When Ba3V2O8 (space group R-3m) is calculated with PBE+U, the cell volume per atom is 16.5 A^3/atom. As measured, it has a volume of 15.88 Å³/atom (diffraction). When ZrPtSi (space group F-43m) (-0.5% biaxial strain in the (001) plane) is calculated with PET-MAD-S 1.6+D3(BJ) (machine-learned potential), the cell volume per atom is 18.7 A^3/atom. Experimentally, unstrained ZrPtSi (Pnma) has a volume of 16.17 Å³/atom (295 K, diffraction). We ran DFT-PBE on LuYCo4 (space group F-43m) (spins ferromagnetic) and found that its cell volume per atom is 15.0 A^3/atom. When Ti4In2SiO (space group P-3m1) is calculated with DFT-PBEsol, the cell volume per atom is 16.1 A^3/atom. We ran AM05 on BaPbPI (space group Pmm2) and found that its cell volume per atom is 47.3 A^3/atom. We ran DFT-PBE on TiSiTaC₃ (space group Imm2) and found that its cell volume per atom is 12.7 A^3/atom. When LaYAl2O6 (space group I-42m) is calculated with DFT-r2SCAN, the cell volume per atom is 10.5 A^3/atom. When SnSi₇C₅Ge₃ (space group Pm) is calculated with PET-OMat-S (machine-learned potential), the cell volume per atom is 14.4 A^3/atom. When Co6TiSiGe5 (space group P6mm) is calculated with PET-OMat-S (machine-learned potential), the cell volume per atom is 12.8 A^3/atom. When SnSiO₄ (space group C2) (external pressure of 3 GPa) is calculated with SevenNet-l3i5 (machine-learned potential), the cell volume per atom is 16.2 A^3/atom. When MgGeSi₂P₄ (space group I4̄) is calculated with PET-OMat-S (machine-learned potential), the cell volume per atom is 21.0 A^3/atom. When GaB₄N₅ (space group R3m) is calculated with PET-MAD-S 1.6 (machine-learned potential), the cell volume per atom is 6.9 A^3/atom.